Computed values

GGA-PBEsol predicts that GeSiO4 (Cmmm) (+1.6% (001) biaxial strain) has a d_max from Si to its first coordination shell of 1.836 Å and a strain perpendicular to the (001) plane of -0.863 %.
DFT-LDA predicts that TiWSn6 (C2/m) has a net magnetization of 0.0 μ_B/atom.
GGA-PBE gives Li8SiGeO8 (Amm2) a m_e* of 0.65 m0.
PBE+D3(BJ) predicts that NbTa2Te6 (Cm) (-0.75% (100) biaxial strain) has a d_max from Nb to its first coordination shell of 2.892 Å and a strain perpendicular to the (100) plane of 0.746 %.
PET-OMAD-S (machine-learned potential) gives NiMgH2 (P4/mmm) a mean atomic volume of 8 Å³ per atom.
GGA-PBEsol predicts that TiGeO4 (Cmmm) has a Debye temperature from elastic wave velocities of 752.4 K.
r2SCAN+rVV10 gives Ni2CoSi6 (I4/mmm) a calculated bandgap energy of 0.0 eV.
DFT-LDA predicts that ZrGe2SiO8 (Imm2) (at 4 GPa) has a calculated minimum direct energy gap of 2.307 eV.
GGA-PBEsol gives GeSn2N4 (P21/m) (strained +5.4% in shear between [100] and [010]) a ⟨d_NN⟩ of 1.924 Å, a shortest N–neighbor distance in the first coordination shell of 1.837 Å and a d_max from N to its first coordination shell of 2.063 Å.
PET-OMat-S (machine-learned potential) gives Sn2CdMg2S5 (I4/mmm) (remark: without LO-TO splitting) a top zone-centre optical mode of 299 1/cm.
GGA-PBEsol predicts that LiC (Immm) (+2% biaxial strain in the (010) plane) has an ε(0) of 6.
Experiment gives unstrained MgCaSi (Pnma) a band gap of 0.26 eV (photoemission). AM05 predicts that MgCaSi (Pnma) (uniaxial strain ε = +1.6% along [001]) has a calculated bandgap energy of 0.0 eV.
In experiments on ZrS3 (P21/m), the optical gap is 2.2 eV (ZrSe3 type, optical absorption). GW (G0W0 from PBE) predicts that ZrS3 (P21/m) has a calculated bandgap energy of 1.9 eV.
SevenNet-l3i5 (machine-learned potential) gives Mg2GeSiN4 (Pc) a ΔH_f of -0.9 eV/atom.
GGA-PBE gives spinel In2MgO4 a calculated bandgap energy of 2.0 eV.
GGA-PBE predicts that MgSe (P63mc) (at the lattice parameters of MgS) has a minimum optical phonon frequency ω_min at the Γ point (imaginary modes negative) of 28.18 1/cm.
GGA-PBE predicts that Fe21Sc2B6 (Fm-3m) has a mean atomic volume of 11 Å³ per atom.
r2SCAN meta-GGA predicts that ReTiGe (P-62m) (uniaxial strain ε = -1% along [11-20]) has a mean atomic volume of 15 Å³ per atom.
r2SCAN meta-GGA predicts that Sr2HfSnO6 (C2/m) has a m_e* of 0.40 m0.
GGA-PBEsol predicts that WHfEuKO6 (F-43m) (external pressure of 6 GPa) has a unit cell dimension a of 7.944 Å, a mass density of 8.605 g/cm3, a ⟨d_NN⟩ of 2.118 Å, a shortest Hf–neighbor distance in the first coordination shell of 2.040 Å, a d_max from Hf to its first coordination shell of 2.040 Å and a (V − V_0)/V_0 of -2.895 %.
RPBE+D3 predicts that rock salt RbF (biaxially strained by -3% in the (110) plane, cell otherwise fixed) (remark: doubtful) has a directionally averaged hole effective mass (harmonic mean) of 3.455 m0.
WC gives AlSc3Y2N6 (Cm) (remark: doubtful: the gap is so narrow that the bands may be inverted) a m_e* of 0.19 m0.
HSE06@PBE gives KRbPb2O3 (R-3m) a calculated minimum direct energy gap of 2.199 eV.
PET-OMat-S (machine-learned potential) gives CaMgRb2F6 (Fm-3m) (-0.5% uniaxial strain along [001]) an energy relative to the unstrained structure of 0.124 meV per atom and a σ (uniaxial, tension positive) of -0.485 GPa.
Experiment gives unstrained RuZr (Pm-3m) a volume of 17.16 Å³/atom (diffraction). DFT-LDA predicts that CsCl-type RuZr (+2.4% (001) biaxial strain) has a mean atomic volume of 17 Å³ per atom.
As measured, unstrained RuSrO3 (Pnma) has an ordered moment of 1.4 μB (for Ru, neutron powder diffraction). GGA-PBE gives tetragonal RuSrO3 (I4/mcm) (uniaxial strain ε = +2% along [001]) a DOS within ~0.2 eV of E_F of 0.435 states/eV per atom, a spin polarisation of the electronic states near the Fermi level of -33.91 %, a largest local spin magnetic moment μ_spin of 1.335 μ_B, an energy relative to the unstrained structure of 3.216 meV per atom and a σ (uniaxial, tension positive) of 3.880 GPa.
GGA-PBEsol gives Al2SbAs (P-4m2) a v_t (polycrystal) of 2.901 km s⁻¹ and a Debye temperature from elastic wave velocities of 321.4 K.
GGA-PBEsol predicts that MnTiO3 (R3c) (at 8 GPa) (remark: doubtful) has a m_e* of 2.02 m0.
Experimentally, SiO2 (C2221) has a volume of 15.08 Å³/atom (diffraction). PBE+D3(BJ) gives orthorhombic tridymite (SiO2) (C2221) a mean atomic volume of 14 Å³ per atom.
PBE+U gives V2YNaO6 (Pmn21) a largest local spin magnetic moment μ_spin of 0.980 μ_B.
GGA-PBE gives a freestanding sheet of CoNbTe2 (isotropic in-plane strain of +1%) a calculated bandgap energy of 0.0 eV.
RPBE predicts that TiHfO4 (I-4m2) (uniaxial strain ε = +2% along [001]) has a minimum optical phonon frequency ω_min at the Γ point (imaginary modes negative) of -167.0 1/cm.